Calculated properties

monoclinic BaGa4Se7 (space group Pc)
functional: MS2
cell volume per atom: 26.8 Å3/atom
expt.: volume 26.01 Å³/atom (93 K, diffraction)

HoFeO3 (space group Pnma)
functional: HSE06+D3
remark: 4f moments left out
spin moment per Fe atom: 3.96 μB
expt.: ordered moment 4.6 μB (for Fe, neutron diffraction)

Si2ON2 (space group Cmc21)
functional: r²SCAN+D3
unit cell dimension a: 8.860 angstrom
unit-cell parameter b: 5.476 angstrom
length of lattice vector c: 4.841 angstrom
expt.: a = 8.891, b = 5.478, c = 4.83 Å (diffraction, on the paper's own axes)

hexagonal Lu5Si3 (space group P63/mcm)
functional: HSE
cell volume per atom: 22.6 Å3/atom
expt.: volume 22.35 Å³/atom (diffraction)

BaCu2GeS4 (space group P3121)
functional: MS2
formation enthalpy: -0.85 eV per atom

orthorhombic BCMo2 (space group Cmcm)
functional: PBE+D3
C33: 593 GPa
C44: 183 GPa
C66: 188 GPa

gillespite (BaFeO10Si4)
functional: RPBE
orientation-averaged shear modulus G: 25.6 GPa
orientation-averaged Young's modulus: 69.0 GPa
polycrystalline Poisson's ratio ν: 0.345
C11: 154 GPa
C12: 66.4 GPa
C13: 44.5 GPa

alpha-FeP4 (space group P21/c)
functional: GGA-PBE
formation enthalpy: -0.41 eV per atom

cubic CdIn2S4 (space group Fd-3m)
functional: revPBE+D3
total (electronic + ionic) dielectric constant: 12.9
expt.: static permittivity 17

wurtzite GaN (space group P63mc)
functional: vdW-DF3-opt2
remark: without LO-TO splitting
highest optical phonon frequency at Γ: 667 cm^-1
expt.: highest zone-centre phonon 692 cm⁻¹ (300 K, inelastic x-ray scattering)

wolframite-type MgO4W
functional: r²SCAN
remark: the highest of several in any direction
LO phonon frequency at Γ: 924 cm^-1

NiAs-type NiS
functional: r²SCANh
formation enthalpy: -0.71 eV per atom
expt.: formation enthalpy -92.8 kJ/mol (NiAs type, 298 K)

cementite (CFe3)
functional: MS2
spin moment per Fe atom: 2.25 μB

ilmenite-type MgO3Ti
functional: r²SCAN
highest zone-center phonon frequency with LO-TO splitting: 813 cm^-1

hexagonal AlO3Y, on the r2SCAN structure
functional: G0W0@r²SCAN
calculated VBM–CBM gap: 6.19 eV

B2 CdTm
functional: SCAN
cell volume per atom: 24.2 Å3/atom
expt.: volume 24.21 Å³/atom (diffraction)

chalcopyrite AgGaS2
functional: rev-vdW-DF2
longitudinal sound speed cl: 4.40 km/s
transverse sound velocity: 2.00 km/s
Debye temp.: 238 K
expt.: Debye temperature 255 K (single crystal)

BaCuSF (space group P4/nmm)
functional: RPBE
formation enthalpy: -1.97 eV per atom

alpha-MnO4S
functional: HSE06+D3
remark: D3 may have made this false
calculated VBM–CBM gap: 6.07 eV

B11 AuTi
functional: RPBE
formation enthalpy: -0.43 eV per atom

orthorhombic Ru2Si3
functional: vdW-DF2
cell volume per atom: 15.0 Å3/atom
expt.: volume 13.45 Å³/atom (diffraction)

MnGa4 (space group Im-3m)
functional: MS2
spin moment per Mn atom: 1.31 μB
expt.: ordered moment 0.8 μB (for Mn, at 1.5 K, by neutron powder diffraction, on a polycrystal)

Rb2In2(Te4O10)(TeO3)2 (space group P-1)
functional: rVV10
unit cell dimension a: 5.841 angstrom
unit-cell parameter b: 7.620 angstrom
length of lattice vector c: 11.246 angstrom
angle between the b and c axes: 80.43 °
unit-cell angle β: 89.29 °
angle between the a and b axes: 69.04 °

Mn2Ta Laves phase
functional: r²SCANh
formation enthalpy: 0.06 eV per atom
expt.: formation enthalpy -0.15 eV per atom (give or take 0.026, by direct synthesis calorimetry)

tetrahedrite Cu12S13Sb4
functional: HSE
formation enthalpy: -0.31 eV per atom
expt.: formation enthalpy -929.8 kJ/mol (powder, 298 K, EMF with a Cu+ solid electrolyte)

CsLaP4O12 (space group P21)
functional: HSE06+D3
formation enthalpy: -2.62 eV per atom

cotunnite-type Br2Pb (space group Pnma)
functional: HSE06, corrected for spin-orbit coupling
calculated direct gap Eg^dir: 3.24 eV
expt.: band gap 4.1 eV (8 K, two-photon excitation spectroscopy)

beta-RuP4 (space group P-1)
functional: HSE06+D3
cell volume per atom: 14.9 Å3/atom
expt.: volume 15.44 Å³/atom (diffraction)

spinel CoCr2O4 (space group Fd-3m)
functional: revPBE
total (electronic + ionic) dielectric constant: 18.0

rock-salt MgS
functional: LAK
orientation-averaged shear modulus G: 58.0 GPa
orientation-averaged Young's modulus: 140 GPa
polycrystalline Poisson's ratio ν: 0.211
C11: 147 GPa
C12: 48.0 GPa
C13: 48.0 GPa

L12 CoPt3
functional: vdW-DF3-opt2
cell volume per atom: 14.4 Å3/atom
expt.: volume 14.06 Å³/atom (diffraction)

monoclinic MnO4W (space group P2/c)
functional: r²SCAN+D3
remark: D3 may have made this false; in its own antiferromagnetic order
magnetic moment per atom: 0.00 Bohr magnetons per atom